Computed values

compound  method  theoretical density at a temperature of 300 K [g/cm^3]  static bulk modulus [GPa]  bulk modulus B at 0 K [GPa]  bulk modulus B at 300 K [GPa]  C$_{p}$(300 K) [J/(mol K)]  gravimetric heat capacity (T = 300 K) [kJ/(kg K)]  observed
α-cristobalite silicon(IV) oxide (SiO2)  r2SCAN  2.28  14  15  15  44.4  0.740  density 2.3 g/cm³ (low cristobalite, 296 K), bulk modulus 16.4 GPa (Hill average of Brillouin-scattering elastic constants), heat capacity 44.2 J/(mol K) (α-cristobalite)